## beta-Si₃N₄, neutral interstitial N (Nᵢ), 28 atoms per supercell
HSE06 hybrid DFT results
calculated largest eigenvalue gap in the neighborhood of the Fermi level: 2.771 eV
calculated occupied-unoccupied gap: 2.363 eV
total spin moment ms of the cell: 1 μ_B
maximum atom-resolved spin moment: 0.532 μ_B
lab value: undoped Si3N4 (Fd-3m): band gap 4.85 eV (powder, soft X-ray emission and absorption)

## La₂IrAgSb₂(112̄0) slab in R3m, 9.5-Å-thick slab
DFT (PBE) results
VBM depth below vacuum: 3.6 eV

## Zr2VCoH6 in Amm2, (010) surface, 7.2 Å film
MACE-MPA-0 (machine-learned potential) results
surface formation energy: 1.5 J/m^2

## HfW(110) slab in Pm3̄m, 11.6-Å-thick slab
DFT (PBEsol) results
calculated band gap: 0.0 eV

## Ga₂NAs(112̄0) slab in P3m1, 7.1-Å-thick slab
r2SCAN meta-GGA results
remark: doubtful: it includes the strain energy of another functional's geometry
surface formation energy: 0.1 J/m^2

## Mg2Zn5O7 in R3m, Ag substituting for Zn (site 5 of 5), 1 in 15
DFT (PBE) results
ΔE_sub: 3.8 eV

## ordered Mg₀.₅Zn₀.₅O(112̄0) slab in R3m, 6.5-Å-thick slab
DFT (PBE) results
average nearest-neighbor distance ⟨dNN⟩: 1.924 angstrom
slab thickness d between the centres of the outermost atoms: 4.941 angstrom
minimum distance between any two atoms: 1.873 angstrom

## VWCo₂Si₂(010) slab in Pmc2₁, 20.4-Å-thick slab
DFT (PBEsol) results
surface formation energy: 3.2 J/m^2

## Al₂H₃P₃O₉ in P6₃/m, Cl replacing O (Cl_{O}) (2-fold site), sublattice concentration 1/18
PBE+D3 results
total spin moment ms of the cell: 1 μ_B
maximum atom-resolved spin moment: 0.569 μ_B

## pseudobrookite MgTi₂O₅, neutral Mg vacancy (V_{Mg}), 48-atom cell, chemical potentials of the pure elements
SevenNet-0 (machine-learned potential) results
ΔEf: 7.5 eV

## CuPt-ordered Ga₀.₅Al₀.₅As(112̄0) slab in R3m, 6.1-Å-thick slab
PBE+D3(BJ) results
VBM depth below vacuum: 5.2 eV

## HfTiS4 in P3m1, V substituting for Ti, 1 in 4
vdW-DF-cx results
remark: doubtful: it includes the strain energy of another functional's geometry
ΔE_sub: 1.7 eV

## AlIn5P5As in P1
PET-OMAD-S (machine-learned potential) results
volume: 25 Å3/atom

## FeB-type LaSi in Pnma, In replacing Si (In_{Si}), doped with 6.25% indium
DFT (PBE) results
electronic density of states near the Fermi level (within about 0.4 eV): 0.824 states/eV per atom

## scheelite-type PbWO4 in I41/a
HSE06@PBE results
calculated band gap: 4.7 eV
lab value: band gap 4.7 eV (thermoluminescence and photocurrent)

## PtPBr in P3m1, ultrathin sheet, 5-layer slab
PBE+D3(BJ) results
remark: doubtful
VBM depth below vacuum: 5.0 eV